Simulation summary

* perovskite AlTi₃C, biaxial ε_∥ = -1.2%, (001) plane: HSE03 density of states within about 0.2 eV of the Fermi level 0.471 states/eV per atom, energy relative to the unstrained cell 5.237 meV/atom, mean in-plane stress, positive in tension -5.038 GPa
* SnGe5 (Imm2): rSCAN density of states within about 0.2 eV of the Fermi level 0.009 states/eV per atom
* Al₃Ba₂Si (P6̄m2, no. 187), lattice fixed to that of Ba₂Ga₃Si: AM05 density of states within about 0.2 eV of the Fermi level 0.735 states/eV per atom
* TiTe2 (P63mc), +3% biaxial strain in the (0001) plane: rVV10 density of states within about 0.2 eV of the Fermi level 0.574 states/eV per atom, energy relative to the unstrained cell 11.89 meV/atom, mean in-plane stress, positive in tension 2.134 GPa
* Pb₂NH (P3̄m1, no. 164): DFT-HSE06 density of states within about 0.2 eV of the Fermi level 0.175 states/eV per atom, mean Fermi velocity 6.753 10⁵ m/s
* SnPd₂Ca (R3̄m, no. 166), +4.5% [11̄00] uniaxial strain: DFT-PBEsol density of states within about 0.2 eV of the Fermi level 0.493 states/eV per atom, mean Fermi velocity 6.913 10⁵ m/s, uniaxial stress, positive in tension 4.250 GPa
* SnSi₃ (R3̄m, no. 166), lattice fixed to that of GeSi₃: DFT-r2SCAN density of states within about 0.2 eV of the Fermi level 0.049 states/eV per atom
* CuAu₄Si (Cmmm, no. 65), lattice fixed to that of Au₄CuGa: DFT-HSE06 density of states within about 0.2 eV of the Fermi level 0.278 states/eV per atom
* NiAs-type TiAs, at p = 2 GPa: r2SCAN+rVV10 density of states within about 0.2 eV of the Fermi level 0.739 states/eV per atom, mean Fermi velocity 3.238 10⁵ m/s
* Sn₄GeSi₃ (R3m, no. 160): SCAN+rVV10 (remark: doubtful) density of states within about 0.2 eV of the Fermi level 0.189 states/eV per atom
* Pb₃Mg₂ (R3̄m, no. 166), +2.4% [0001]/[112̄0] shear strain: DFT-r2SCAN density of states within about 0.2 eV of the Fermi level 0.457 states/eV per atom, energy relative to the unstrained cell -1.268 meV/atom, shear stress -0.330 GPa
* Sc₄Sb₃Se (Pm3̄m, no. 221): SCAN+rVV10 density of states within about 0.2 eV of the Fermi level 0.287 states/eV per atom
* Cu₂AgIr (Pmm2, no. 25): DFT (LDA) density of states within about 0.2 eV of the Fermi level 0.755 states/eV per atom, mean Fermi velocity 3.486 10⁵ m/s, Drude plasma energy (mean over directions) 5.322 eV, resistivity times mean free path, ρλ (mean over directions) 8.788 10⁻¹⁶ Ω m²
* orthorhombic NiGe, biaxial ε_∥ = +1.6%, (010) plane: DFT-r2SCAN density of states within about 0.2 eV of the Fermi level 0.317 states/eV per atom, energy relative to the unstrained cell 2.886 meV/atom, mean in-plane stress, positive in tension 2.201 GPa
* Sm2ZnGa (P4/mmm): DFT-PBEsol density of states within about 0.2 eV of the Fermi level 4.025 states/eV per atom, mean Fermi velocity 0.720 10⁵ m/s, spin polarisation near the Fermi level 86.06 %, shear modulus (Hill average) 27.26 GPa, Young's modulus (Hill average) 68.28 GPa, elastic constant C11 64.27 GPa
* MgTaRh2 (Fm-3m): DFT-r2SCAN density of states within about 0.2 eV of the Fermi level 0.717 states/eV per atom, mean Fermi velocity 3.351 10⁵ m/s
* ZrNi6Al (P4/mmm), +3% biaxial strain in the (110) plane: vdW-DF-cx density of states within about 0.2 eV of the Fermi level 0.784 states/eV per atom
* MnLaSi (P4/nmm, no. 129): HSEsol density of states within about 0.2 eV of the Fermi level 0.551 states/eV per atom, spin polarisation near the Fermi level -7.68 %, largest spin moment on one atom 3.749 μB [expt.: ordered moment = 3.27 μB (powder, for Mn, 1.4 K, neutron diffraction)]
* InPdAu₂Sb (P3m1, no. 156): DFT-PBEsol density of states within about 0.2 eV of the Fermi level 0.419 states/eV per atom, elastic constant C11 113.0 GPa, elastic constant C12 91.64 GPa, elastic constant C13 96.17 GPa, elastic constant C33 103.5 GPa, elastic constant C44 34.43 GPa
* AlPt₂Ta (P4/mmm, no. 123): HISS density of states within about 0.2 eV of the Fermi level 0.467 states/eV per atom, mean Fermi velocity 6.051 10⁵ m/s, elastic constant C11 163.6 GPa, elastic constant C12 308.9 GPa, elastic constant C13 248.0 GPa, elastic constant C33 267.1 GPa
* SnGe₆Pb (R3m, no. 160): DFT-r2SCAN density of states within about 0.2 eV of the Fermi level 0.176 states/eV per atom
* Sn₂Si₇C (R3m, no. 160), biaxial ε_∥ = +0.75%, (0001) plane: OFR2 density of states within about 0.2 eV of the Fermi level 0.083 states/eV per atom
* PtCo₃N (Pm3̄m, no. 221): PBEsol+SOC density of states within about 0.2 eV of the Fermi level 1.093 states/eV per atom, largest spin moment on one atom 1.515 μB, largest orbital moment on one atom, in size 0.130 μB
* Ga₂IrRuLu (I4̄m2, no. 119), lattice fixed to that of LaRuIrGa₂: DFT-PBEsol density of states within about 0.2 eV of the Fermi level 0.383 states/eV per atom, Drude plasma energy (mean over directions) 2.170 eV, Drude plasma energy (in the basal plane) 2.409 eV, Drude plasma energy (along c) 1.587 eV, resistivity times mean free path, ρλ (mean over directions) 42.38 10⁻¹⁶ Ω m², resistivity times mean free path, ρλ (in the basal plane) 34.19 10⁻¹⁶ Ω m²